{"compound": "Pt7In3", "space_group": "C2/m", "system": "external pressure of 10 GPa", "method": "mBEEF", "DOS near E_F (about ±0.2 eV) [states/eV per atom]": 0.536}
{"compound": "FePtPdCu", "space_group": "F-43m", "method": "r2SCAN+rVV10", "net magnetization [μB per atom]": 0.98}
{"compound": "GaTaO4", "space_group": "C2/m", "method": "DFT (PBEsol)", "volume per atom [A^3/atom]": 12.5}
{"compound": "C16H4Cl4N4", "space_group": "P-1", "method": "rVV10", "volume per atom [A^3/atom]": 12.4, "observed": "volume = 12.89 Å³/atom (296 K, diffraction)"}
{"compound": "Fe5AlSi4", "space_group": "P4/mmm", "method": "DFT (r2SCAN)", "remark": "doubtful", "ΔE_f [eV atom⁻¹]": -0.29}
{"compound": "TaPd6Zn", "space_group": "P4/mmm", "system": "external pressure of 12 GPa", "method": "r2SCAN+SOC", "remark": "doubtful", "DOS near E_F (about ±0.2 eV) [states/eV per atom]": 0.352}
{"compound": "C12H14N4O6Hg", "space_group": "P-1", "method": "DFT (r2SCAN)", "orientationally averaged electronic relative permittivity ε_r,∞": 2.889, "zero-frequency electronic refractive index (directional average)": 1.700}
{"compound": "CuIn5", "space_group": "P4/mmm", "method": "r2SCAN+D3(BJ)-ATM", "remark": "doubtful", "DOS near E_F (about ±0.2 eV) [states/eV per atom]": 0.435}
{"compound": "Y2PbC", "space_group": "P63/mmc", "system": "on the lattice of Y2SnC", "method": "hybrid DFT (HSE06)", "DOS near E_F (about ±0.2 eV) [states/eV per atom]": 0.330}
{"compound": "KCuBi2O2S2", "space_group": "P-4m2", "method": "SG4", "hole effective mass (harmonic mean over directions) [m0]": 0.940}
{"compound": "Lu3Ru2Zn4", "space_group": "C2/m", "method": "PET-OMat-S (machine-learned potential)", "remark": "without LO-TO splitting", "top zone-centre optical mode [cm^-1]": 195}
{"compound": "Rb2TeO4", "space_group": "I4/mmm", "method": "SevenNet-0 (machine-learned potential)", "arithmetic mean of the Voigt and Reuss shear moduli [GPa]": 32.25, "Young's modulus (Voigt–Reuss–Hill average) [GPa]": 76.56, "elastic modulus C11 [GPa]": 138.5, "elastic modulus C12 [GPa]": 19.09, "elastic modulus C13 [GPa]": 14.86, "elastic modulus C33 [GPa]": 44.14}
{"compound": "MgZr2Mo", "space_group": "P4/mmm", "method": "SOGGA11", "remark": "doubtful: it relaxed to a cell whose proportions differ from the given one's by over 8%", "ΔE_f [eV atom⁻¹]": -0.04}
{"compound": "BeHg3SeTe3", "space_group": "Amm2", "method": "PBEsol+D3(BJ)", "reflectance R at λ = 589 nm [%]": 37.49, "refractive index n (λ = 589 nm)": 3.414, "imaginary part of the refractive index at 589 nm": 1.538, "refractive index n (λ = 193 nm)": 1.474, "imaginary part of the refractive index at 193 nm": 2.167}
{"compound": "Mg4CdBeS6", "space_group": "P2/m", "method": "MACE-MPA-0 (machine-learned potential)", "bulk modulus K [GPa]": 35}
{"compound": "CH7N7O4", "space_group": "Pc", "system": "external pressure of 3 GPa", "method": "DFT-LDA", "volume per atom [A^3/atom]": 7.5, "observed": "CH7N7O4 (Pc) at ambient pressure: volume = 9.59 Å³/atom (293 K, diffraction)"}